## rhombohedral V<sub>2</sub>Cu<sub>2</sub>C [R-3m]
optB86b-vdW results
average volume per atom: 12 A^3/atom

## rhombohedral Zr<sub>3</sub>N<sub>4</sub> [R-3m], -0.8% biaxial strain in the (0001) plane
r2SCAN results
average volume per atom: 12 A^3/atom
experiment: unstrained Zr3N4 (I-43d): volume = 10.94 Å³/atom (diffraction)